With PBEsol, we obtain for the (11-20) surface of InGaMgO4 (space group R3m) (8.4 Å film) a surface energy of 1.24 J m⁻².
With PBEsol, we obtain for a titanium atom occupying a tungsten lattice site (Ti_W) in WMn2Sn (space group Fm-3m) (with 25% titanium) (remark: doubtful) a DOS within ~0.4 eV of E_F of 0.677 states/eV per atom.
With rVV10, we obtain for a 2D form of tetragonal bismuth oxide bromide (space group P4/nmm) (1L) an ionization potential (IP) of 7.43 eV. Experimentally, BiOBr (P4/nmm) has an ionisation energy of 5.94 eV (as-prepared powder, UPS).
Calculations on a tungsten atom occupying a vanadium lattice site (W_V) in VTaC2 (space group P4/mmm) (with 25% tungsten) with r2SCAN yield a lattice parameter along the a axis of 3.085 angstrom, a lattice constant c of 4.354 angstrom, a doped-site bond distance d_avg, averaged over the 6 nearest neighbours of 2.198 angstrom and a volumetric strain based on volume per atom of 1.421 %.
Calculations on the (11-20) surface plane of zinc zirconate (space group R3c) (10.6 Å thick film) with revPBE yield a computed smallest direct gap of 3.430 eV.
Calculations on ordered InSb0.5As0.5 (space group P-4m2) with PBE+D4 yield an average volume per atom of 31.7 Å^3/atom.
With PET-OMAD-S (machine-learned potential), we obtain for ordered BaHf0.5Zr0.5S3 (space group P21/c) a mixing energy relative to BaZrS3 and BaHfS3 in the Pnma structure of -0.903 meV/atom.
With PBEsol, we obtain for ordered Mg0.75Zn0.25Se0.75S0.25 (space group Amm2) (remark: doubtful: the cell and its end members may not have kept one structure) a mixing energy relative to Mg3ZnS4 and Mg3ZnSe4 in the Cmmm structure of 11.43 meV/atom.
Calculations on a sulfur atom occupying an oxygen lattice site (S_O) (site 1 of 4) in CdSn5O6 (space group Pmm2) (substituted fraction x = 1/12) with rVV10 yield a substitution energy of 2.11 eV.
Calculations on B4AsN3 (space group P-43m) with HSE06 yield a computed energy band gap of 1.67 eV.
Calculations on ordered Ba0.5Sr0.5TiO3 (space group Fm-3m) with PBEsol yield a one-third of the trace of the high-frequency dielectric tensor of 6.561, a direction-averaged n(0) of 2.561 and a birefringence (n_e − n_o) of 0.000. In the lab, Ba0.5Sr0.5TiO3 (alloy, Pm-3m) shows an electronic permittivity of 5.72 (298 K, square of refractive index, film deposited at 40% OMR, refractive index squared) and a refractive index of 2.37 (film, at 600 nm, 298 K).
Calculations on In6As3Sb2P (space group P31m) with PBE (remark: doubtful: it includes the strain energy of another functional's geometry) yield a ΔE_f of -0.17 eV/atom.
With PBEsol, we obtain for the (010) surface plane of BeCd2SSe2 (space group Imm2) (12.3 Å thick film) a computed smallest direct gap of 1.332 eV.
With rev-vdW-DF2, we obtain for the (010) surface of YIn2N3 (space group Immm) (4.8 Å film) a CBM depth below vacuum of 4.02 eV.
With PBE, we obtain for titanium dioxide (space group Pnma) a lattice parameter along the a axis of 5.979 angstrom, a unit-cell parameter b of 3.771 angstrom, a lattice constant c of 9.053 angstrom, a mass per unit volume of 2.599 g/cm^3, a mean nearest-neighbour distance of 1.841 angstrom and a minimum nearest-neighbour distance of 1.785 angstrom. Experiment gives TiO2 (rutile, P42/mnm) a density of 4.3 g/cm³ (298 K).
Calculations on a neutral niobium-on-titanium antisite defect (Nb_Ti) in TiNbH4 (space group R-3m) (24-atom host supercell) with PBEsol yield a mean radial displacement of the defect's first coordination shell (positive outward) of 0.033 angstrom and a max. displacement of host atoms of 0.039 angstrom.
With PBEsol, we obtain for a sodium atom occupying a calcium lattice site (Na_Ca) in calcium digermanide (space group P-3m1) (substituted fraction x = 1/9) (remark: doubtful: it includes the strain energy of another functional's geometry) a substitution energy of 1.12 eV.
With r²SCAN+rVV10, we obtain for a nitrogen atom occupying an oxygen lattice site (N_O) in body-centered tetragonal zinc oxide (doped at 1 in 16, biaxially strained by +3% in the (001) plane) a maximum local spin moment of 0.367 Bohr magnetons.
With r2SCAN, we obtain for TaNb2C3 (space group P2/m) a DOS within ~0.4 eV of E_F of 0.332 states/eV per atom.
With SevenNet-0 (machine-learned potential), we obtain for Ti2Mo2CN (space group Imm2) a Hill shear modulus of 97.35 GPa, an aggregate Young's modulus Y (VRH) of 252.5 GPa, a ν_VRH of 0.297, a longitudinal sound velocity v_l (polycrystalline) of 7.014 km/s, an isotropic aggregate V_S of 3.771 km/s and a Debye characteristic temperature from elastic data of 537.5 K.
With RPBE+U, we obtain for Zn3Tl3AlGa2O12 (space group Cm) (remark: doubtful) a hole effective mass (harmonic mean over directions) of 2.915 m_0.
Calculations on ordered K0.5Rb0.5CuCl1.5Br1.5 (space group Cm) with PET-OMat-S (machine-learned potential) yield an average volume per atom of 28.6 Å^3/atom.
Calculations on a 2D form of Ge2Si (space group I4/mmm) (4 monolayers) with r2SCAN (remark: doubtful: the k-mesh, or the interpolation on it, may be too coarse) yield a DOS within ~0.2 eV of E_F of 0.381 states/eV per atom.
Calculations on a neutral cadmium monovacancy (V_Cd) in α-cadmium sulphate (space group Pmn21) (24-atom host supercell) with PBE+D3(BJ) yield a computed largest gap near E_F of 3.597 eV and a computed energy of the lowest unoccupied state relative to the highest occupied state of 0.000 eV.
Calculations on Sn substituting for Al (site 2 of 4) in Al4Se3S (space group P3m1) (1 in 16) with PBE+D3 (remark: doubtful: it includes the strain energy of another functional's geometry) yield a substitution energy of 1.73 eV.
Calculations on the (001) surface plane of rock-salt tin monoselenide (space group Fm-3m) (12.0 Å thick film) with PBE yield an ionization potential (IP) of 4.15 eV. In experiments on SnSe (orthorhombic (GeS-type, Pnma)), the ionisation energy is 4.92 eV ((100) face, XPS secondary cut-off).
Calculations on a (010)-oriented film of CoCuSi2 (slab thickness of about 11 Å, indexed in the ordered cell, Cu atoms nearest the surface replaced with Ag) with PBEsol yield a mean nearest-neighbour distance of 2.302 angstrom, a thickness between the outermost atoms of 10.64 angstrom and a distance from a substituted site to the nearest host atom in the film of 2.505 angstrom.
Calculations on tungsten phosphide (space group I41md) with PBEsol yield a ΔE_f of -0.45 eV/atom.
With r2SCAN, we obtain for Fe5CoPt2Ni2 (space group Pmm2) (remark: doubtful: it includes the strain energy of another functional's geometry) a ΔE_f of -0.14 eV/atom.
With PET-OMat-S (machine-learned potential), we obtain for the (010) surface plane of ordered Sn0.5Ge0.5N (space group Ima2) (7.8 Å thick film) a surface energy of 0.93 J m⁻².
Calculations on substitutional silver (Ag_In) in indium (space group Im-3m) (substituted fraction x = 1/32) with PBE (remark: doubtful) yield a DOS within ~0.4 eV of E_F of 0.477 states/eV per atom.
With PET-MAD-S 1.6 (machine-learned potential), we obtain for a neutral antimony-on-bismuth antisite defect (Sb_Bi) (site 3 of 3) in GeBi3SbTe7 (space group P3m1) (36-atom supercell, referenced to the pure elements) (remark: doubtful: it includes the strain energy of another functional's geometry) a defect formation enthalpy ΔH_f of 0.29 eV.